Calculated properties

Within r2SCAN, brownmillerite Sr$_2$Co$_2$O$_5$ (Ima2, orthorhombic) is found to have a heat of formation of -2.10 eV per atom.
BeMo$_2$O$_4$ (Fd$\bar{3}$m, cubic) was studied in r2SCAN, where its heat of formation equals -2.11 eV per atom.
Within r2SCAN, Mn$_2$CoGe$_2$ (I4/mmm, tetragonal) is found to have a heat of formation of 0.02 eV per atom.
Li2HfO3 (C2/m) was studied in r2SCAN, where its heat of formation equals -2.97 eV per atom. When Li2HfO3 (monoclinic, C2/c) is measured, the formation enthalpy is -1774 kJ/mol, or -3.0644 eV/atom (298 K).
lithium manganese(III) oxide (I4$_1$/amd, tetragonal) was studied in r2SCAN+U, where its heat of formation equals -2.15 eV per atom. Experimentally, LiMnO2 (Pmmn) has a formation enthalpy of -839.4 kJ/mol (powder, 300 K).
TiFe (Pm-3m) was studied in r2SCAN, where its heat of formation equals -0.23 eV per atom. Experimentally, it has a formation enthalpy of -45 kJ/mol (298 K, solution calorimetry in liquid Al).
ThOs$_3$P$_2$ (P6/mmm, hexagonal) was studied in r2SCAN, where its heat of formation equals -0.54 eV per atom.
Within r2SCAN, TiFe$_2$Be (Fm$\bar{3}$m, cubic) is found to have a heat of formation of 0.01 eV per atom.